DFT results

MACE-MPA-0+D3(BJ) (machine-learned potential) predicts that SnSi3O8 (#5) has a G_Hill of 23.93 GPa and an E_Hill of 44.90 GPa.
PET-MAD-S 1.6 (machine-learned potential) predicts that CdZnCa4Li2 (#166) has a G_Hill of 16.09 GPa, an E_Hill of 39.94 GPa, an elastic stiffness coefficient c11 of 49.88 GPa, an elastic stiffness coefficient c12 of 15.15 GPa, an elastic stiffness coefficient c13 of 12.20 GPa and an elastic stiffness coefficient c33 of 52.75 GPa.
PBE+D3(BJ) gives SbAlSe2Te (#160) (on the lattice of SbScSe2Te) a G_Hill of 11.41 GPa, an E_Hill of 30.11 GPa, an elastic stiffness coefficient c11 of 66.09 GPa, an elastic stiffness coefficient c12 of 38.28 GPa and an elastic stiffness coefficient c13 of 12.09 GPa.
SevenNet-l3i5+D3(BJ) (machine-learned potential) gives KLiSbNbO6 (#146) a G_Hill of 76.44 GPa, an E_Hill of 190.2 GPa, an elastic stiffness coefficient c11 of 223.5 GPa, an elastic stiffness coefficient c12 of 53.66 GPa, an elastic stiffness coefficient c13 of 81.85 GPa and an elastic stiffness coefficient c33 of 239.0 GPa.
rigid-ion Morse (force field) predicts that SnMg4SiO8 (#12) has a G_Hill of 64.49 GPa, an E_Hill of 168.7 GPa, a Poisson's ratio (Voigt–Reuss–Hill average) of 0.308, a polycrystalline longitudinal sound velocity of 7.575 km/s, a S-wave velocity of the polycrystalline material of 3.988 km/s and a θD^el of 599.1 K.
DFT-PBEsol predicts that CsGeCl3 (#160) has a G_Hill of 11.48 GPa, an E_Hill of 27.07 GPa, an elastic stiffness coefficient c11 of 29.77 GPa, an elastic stiffness coefficient c12 of 5.90 GPa and an elastic stiffness coefficient c13 of 8.06 GPa.
PET-OMat-S (machine-learned potential) gives Ru2IrNiSi8 (P2/m) a G_Hill of 44.12 GPa, an E_Hill of 121.3 GPa, a Poisson's ratio (Voigt–Reuss–Hill average) of 0.375, a polycrystalline longitudinal sound velocity of 5.931 km/s, a S-wave velocity of the polycrystalline material of 2.650 km/s and a θD^el of 361.5 K.
DFT-PBEsol gives ZrBaO3 (#221) (on the lattice of BaMoO3) a G_Hill of 133.2 GPa, an E_Hill of 342.0 GPa, an elastic stiffness coefficient c11 of 520.8 GPa, an elastic stiffness coefficient c12 of 135.4 GPa and an elastic stiffness coefficient c44 of 103.6 GPa. Experiment gives unstrained ZrBaO3 (Pm-3m) a Young's modulus of 240.5 GPa (polycrystal, 96% dense, 298 K). Experiment gives unstrained ZrBaO3 (cubic perovskite, Pm-3m) a shear modulus of 103 GPa.
SevenNet-l3i5 (machine-learned potential) gives Rh3OsB8 (#38) a G_Hill of 111.7 GPa and an E_Hill of 296.2 GPa.
DFT-PBEsol gives NaYSi2O6 (P4/mmm) (at 4 GPa) a G_Hill of 161.7 GPa, an E_Hill of 400.3 GPa, an elastic stiffness coefficient c11 of 419.9 GPa, an elastic stiffness coefficient c12 of 154.6 GPa and an elastic stiffness coefficient c13 of 186.8 GPa.
DFT (r2SCAN) predicts that ZrSiSe (P4/nmm) (remark: doubtful) has a G_Hill of 72.76 GPa, an E_Hill of 177.6 GPa, an elastic stiffness coefficient c11 of 239.2 GPa, an elastic stiffness coefficient c12 of 64.01 GPa, an elastic stiffness coefficient c13 of 76.25 GPa and an elastic stiffness coefficient c33 of 107.2 GPa.
SevenNet-0 (machine-learned potential) gives Hf2Zr5N7 (R-3m) a G_Hill of 98.69 GPa, an E_Hill of 263.5 GPa, an elastic stiffness coefficient c11 of 392.3 GPa, an elastic stiffness coefficient c12 of 193.5 GPa, an elastic stiffness coefficient c13 of 215.7 GPa and an elastic stiffness coefficient c33 of 363.3 GPa.
PET-MAD-S 1.6 (machine-learned potential) predicts that In6GaTe6Se (R3m) has a G_Hill of 17.09 GPa, an E_Hill of 44.58 GPa, an elastic stiffness coefficient c11 of 61.88 GPa, an elastic stiffness coefficient c12 of 26.98 GPa, an elastic stiffness coefficient c13 of 27.26 GPa and an elastic stiffness coefficient c33 of 55.14 GPa.
MACE-MPA-0 (machine-learned potential) predicts that ScNbS4 (I-4) has a G_Hill of 8.99 GPa, an E_Hill of 21.91 GPa, an elastic stiffness coefficient c11 of 21.48 GPa, an elastic stiffness coefficient c12 of 4.83 GPa, an elastic stiffness coefficient c13 of 9.47 GPa and an elastic stiffness coefficient c33 of 29.84 GPa.
MEAM (force field) gives Ni3Fe2Mn (#10) a G_Hill of 38.69 GPa, an E_Hill of 108.0 GPa, a Poisson's ratio (Voigt–Reuss–Hill average) of 0.395, a polycrystalline longitudinal sound velocity of 5.219 km/s, a S-wave velocity of the polycrystalline material of 2.172 km/s and a θD^el of 323.5 K.
PET-OMAD-S (machine-learned potential) predicts that VTa2Si6 (#21) has a G_Hill of 127.8 GPa and an E_Hill of 309.0 GPa.
r²SCAN+rVV10 predicts that PbSi7 (#121) has a G_Hill of 55.79 GPa, an E_Hill of 137.3 GPa, an elastic stiffness coefficient c11 of 140.7 GPa, an elastic stiffness coefficient c12 of 56.79 GPa, an elastic stiffness coefficient c13 of 57.17 GPa and an elastic stiffness coefficient c33 of 140.9 GPa.
CHGNet 0.3.0 (machine-learned potential) predicts that CrMg2SO8 (#38) has a G_Hill of 31.40 GPa, an E_Hill of 77.75 GPa, a Poisson's ratio (Voigt–Reuss–Hill average) of 0.238, a polycrystalline longitudinal sound velocity of 5.508 km/s, a S-wave velocity of the polycrystalline material of 3.229 km/s and a θD^el of 465.8 K.
MACE-MPA-0 (machine-learned potential) gives PbYPO (#123) a G_Hill of 38.58 GPa, an E_Hill of 102.0 GPa, an elastic stiffness coefficient c11 of 152.8 GPa, an elastic stiffness coefficient c12 of 85.56 GPa, an elastic stiffness coefficient c13 of 54.22 GPa and an elastic stiffness coefficient c33 of 169.8 GPa.
DFT-PBE predicts that NbP (#109) has a G_Hill of 108.3 GPa, an E_Hill of 272.6 GPa, an elastic stiffness coefficient c11 of 334.5 GPa, an elastic stiffness coefficient c12 of 137.1 GPa, an elastic stiffness coefficient c13 of 125.5 GPa and an elastic stiffness coefficient c33 of 260.6 GPa. In experiments on NbP (I41md), the C11 is 350 GPa (tetragonal non-centrosymmetric, single crystal, 77 K, ultrasound pulse-echo) and the C33 is 280 GPa (tetragonal, 1.8 K, ultrasound pulse-echo with density).
r²SCAN+rVV10 gives Al3NP2 (P3m1) a G_Hill of 55.22 GPa, an E_Hill of 141.8 GPa, an elastic stiffness coefficient c11 of 179.5 GPa, an elastic stiffness coefficient c12 of 69.63 GPa and an elastic stiffness coefficient c13 of 60.16 GPa.
DFT-PBE predicts that SiSn (F-43m) has a G_Hill of 37.26 GPa, an E_Hill of 91.31 GPa, an elastic stiffness coefficient c11 of 91.55 GPa, an elastic stiffness coefficient c12 of 37.35 GPa and an elastic stiffness coefficient c44 of 46.11 GPa.
MACE-MPA-0 (machine-learned potential) predicts that cubic perovskite SnCaO3 (#221) has a G_Hill of 83.09 GPa, an E_Hill of 210.4 GPa, an elastic stiffness coefficient c11 of 288.9 GPa, an elastic stiffness coefficient c12 of 80.50 GPa, an elastic stiffness coefficient c44 of 71.38 GPa and a Poisson's ratio (Voigt–Reuss–Hill average) of 0.266. In the lab, SnCaO3 (Pnma) shows a shear modulus of 89.3 GPa (powder, ultrasonic interferometry).
MACE-MPA-0 (machine-learned potential) gives cubic PbTiO3 (Pm-3m) (started as Pmmm) a G_Hill of 89.13 GPa, an E_Hill of 228.8 GPa, a Poisson's ratio (Voigt–Reuss–Hill average) of 0.283, a polycrystalline longitudinal sound velocity of 6.067 km/s, a S-wave velocity of the polycrystalline material of 3.335 km/s and a θD^el of 476.1 K. Experiment gives PbTiO3 (P4mm) a Young's modulus of 81 GPa (298 K). Experiment gives PbTiO3 (perovskite, P4mm) a Poisson's ratio of 0.2 (ceramic, approximate). Experiment gives PbTiO3 (P4mm) a Debye temperature of 337 K (polycrystal, calorimetric, specific heat).